[r2SCAN] Ti₃Hg in Pm3̄m, no. 221: electronic density of states at the Fermi level N(EF) = 1.129 states/eV per atom
[PBE+D3(BJ)] TlGaSeTe in P6̄m2, no. 187: cell volume per atom = 29.8 Å3/atom
[PBE] L12 Ni3Mn in Pm-3m: cell volume per atom = 11.3 Å3/atom; vs measured: volume 11.60 Å³/atom (diffraction)
[PBEsol] TaWMo₂P₄ in P3m1, no. 156: ρ = 8.809 g/cm³, average nearest-neighbor distance = 2.401 Å, lattice constant a = 2.994 Å, c-axis lattice parameter = 16.53 Å, mean bond length between the P site and its 4 nearest neighbours = 2.426 Å